Calculated properties

We ran PBE on a Ge dopant on a P site (GeP) (site 3 of 6) in ordered Ta0.5Nb0.5P (#44) (16.7% Ge substitution) and found that its lattice constant a is 3.379 Å, its unit-cell parameter b is 3.340 Å, its unit cell dimension c is 34.63 Å, its mean dopant–neighbour distance over the 6 closest atoms is 2.624 Å and its relative change in volume per atom is 2.086 %.
When an I dopant on a Se site (ISe) in Pb3S2Se (#139) (site fraction 1/5) is calculated with r²SCAN, the lattice constant a is 4.308 Å, the unit cell dimension c is 18.26 Å, the mean dopant–neighbour distance over the 6 closest atoms is 3.282 Å and the relative change in volume per atom is 2.234 %.
We ran LDA on TiNbAl6 (#12) and found that its lattice constant a is 9.324 Å, its unit-cell parameter b is 3.782 Å and its unit cell dimension c is 7.573 Å.
We ran PBE on a (110) film of AuCu (about 10 Å thick) and found that its lattice constant a is 3.740 Å, its unit-cell parameter b is 4.006 Å and its average nearest-neighbor distance is 2.719 Å.
We ran r²SCAN on C substituting for As (site 1 of 2) in In4NAs2Sb (Pmm2) (25% C) and found that its lattice constant a is 4.069 Å, its unit-cell parameter b is 4.033 Å, its unit cell dimension c is 11.89 Å, its mean dopant–neighbour distance over the 4 closest atoms is 2.202 Å and its relative change in volume per atom is -6.626 %.
When wurtzite cadmium(II) oxide is calculated with PBEsol, the lattice constant a is 3.624 Å, the unit cell dimension c is 5.655 Å, the volumetric mass density is 6.628 g cm⁻³, the average nearest-neighbor distance is 2.183 Å and the shortest nearest-neighbor distance is 2.183 Å. Experimentally, CdO (rock salt, Fm-3m) has a density of 8.2386 g/cm³ (300 K, X-ray density).
We ran PBE on an isolated sheet of HfTaSe4 and found that its lattice constant a is 3.621 Å, its unit-cell parameter b is 6.299 Å, its average nearest-neighbor distance is 2.631 Å, its out-of-plane distance between the outermost atoms is 3.260 Å and its mean bond length at the Hf site for 6-fold coordination is 2.674 Å.
We ran r2SCAN+D3(BJ) on a Hg dopant on a Ga site (HgGa) in beta-gallium(II) sulfide (6.25% Hg substitution) and found that its lattice constant a is 3.609 Å, its unit cell dimension c is 15.29 Å, its mean dopant–neighbour distance over the 4 closest atoms is 2.530 Å and its relative change in volume per atom is 0.319 %.
When Au substituting for Ga (site 4 of 5) in In3Ga5Sb8 (Pm) (1 in 10) is calculated with PBE, the lattice constant a is 7.818 Å, the unit-cell parameter b is 4.477 Å, the unit cell dimension c is 15.02 Å, the mean dopant–neighbour distance over the 4 closest atoms is 2.722 Å and the relative change in volume per atom is -0.150 %.
When an Al dopant on a Zn site (AlZn) (site 3 of 3) in Zn3SO6 (#146) (site fraction 1/12) is calculated with PBEsol, the lattice constant a is 4.998 Å, the unit cell dimension c is 13.70 Å, the mean dopant–neighbour distance over the 6 closest atoms is 1.950 Å and the relative change in volume per atom is -1.567 %.
When an isolated sheet of SrHfSe6 is calculated with PBE, the lattice constant a is 3.918 Å and the out-of-plane distance between the outermost atoms is 8.803 Å.
We ran PBE on AuCuSn8 (#21) and found that its lattice constant a is 6.655 Å, its unit-cell parameter b is 11.72 Å, its unit cell dimension c is 6.535 Å, its volumetric mass density is 7.884 g cm⁻³, its average nearest-neighbor distance is 2.822 Å and its shortest nearest-neighbor distance is 2.803 Å.
When In5P3As2 (Cm) is calculated with r²SCAN, the lattice constant a is 14.04 Å, the unit-cell parameter b is 4.235 Å, the unit cell dimension c is 10.37 Å and the angle between the a and c axes of the conventional cell is 119.5 degrees.
When O substituting for N (site 1 of 8) in Si5GeN8 (Pm) (1 in 16) is calculated with PBE, the lattice constant a is 7.792 Å, the unit-cell parameter b is 2.954 Å, the unit cell dimension c is 7.890 Å, the mean dopant–neighbour distance over the 3 closest atoms is 1.886 Å and the relative change in volume per atom is 1.767 %.
We ran PBEsol on rammelsbergite (NiAs2) (Pnnm) and found that its lattice constant a is 4.728 Å, its unit-cell parameter b is 5.753 Å, its unit cell dimension c is 3.527 Å, its volumetric mass density is 7.219 g cm⁻³, its average nearest-neighbor distance is 2.329 Å and its shortest nearest-neighbor distance is 2.329 Å. When it is measured, a = 4.758, b = 5.795, c = 3.544 Å (diffraction, on the paper's own axes) and the density is 7.091 g/cm³ (rammelsbergite, 300 K).
We ran PBE on a (100)-cut slab of ordered PtGe0.5Si0.5 (t_film ≈ 8 Å, surface ∥ parent {110}_tet) and found that its lattice constant a is 4.976 Å, its unit-cell parameter b is 5.059 Å, its average nearest-neighbor distance is 2.475 Å and its out-of-plane distance between the outermost atoms is 5.277 Å.
We ran r²SCAN on In6PAs5 (#6) and found that its lattice constant a is 7.437 Å, its unit-cell parameter b is 4.298 Å, its unit cell dimension c is 10.52 Å, its volumetric mass density is 5.406 g cm⁻³, its average nearest-neighbor distance is 2.616 Å and its angle between the a and c axes of the conventional cell is 90.05 degrees.
When MgGe2Br6 (#164) is calculated with rVV10, the lattice constant a is 3.987 Å and the unit cell dimension c is 18.96 Å.
When Ge2BiGaTe5 (#156) is calculated with r2SCAN+rVV10, the lattice constant a is 4.160 Å and the unit cell dimension c is 17.45 Å.
When zinc-blende GaSb (F-43m) is calculated with PBEsol, the lattice constant a is 6.112 Å. In experiments on it, a = 6.1 Å (zincblende, 298 K).
When a Ga dopant on a Sn site (GaSn) in SnGe2O6 (#15) (site fraction 1/4) is calculated with r²SCAN, the lattice constant a is 10.04 Å, the unit-cell parameter b is 8.971 Å, the unit cell dimension c is 5.595 Å, the mean dopant–neighbour distance over the 6 closest atoms is 1.993 Å and the relative change in volume per atom is -0.861 %.
When Ba2SrHf3O9 (#65) is calculated with r²SCAN, the lattice constant a is 5.864 Å, the unit-cell parameter b is 17.57 Å and the unit cell dimension c is 4.144 Å.
When a Zn dopant on a Ni site (ZnNi) in FeCo2Ni (#123) (25% Zn substitution) is calculated with PBE, the lattice constant a is 3.556 Å, the unit cell dimension c is 3.547 Å, the mean dopant–neighbour distance over the 12 closest atoms is 2.534 Å and the relative change in volume per atom is 1.248 %.
When a Ce dopant on a Mg site (CeMg) in AuCu3-type MgPd3 (11.1% Ce substitution) is calculated with r²SCAN, the lattice constant a is 3.955 Å, the mean dopant–neighbour distance over the 12 closest atoms is 2.844 Å and the relative change in volume per atom is 1.795 %.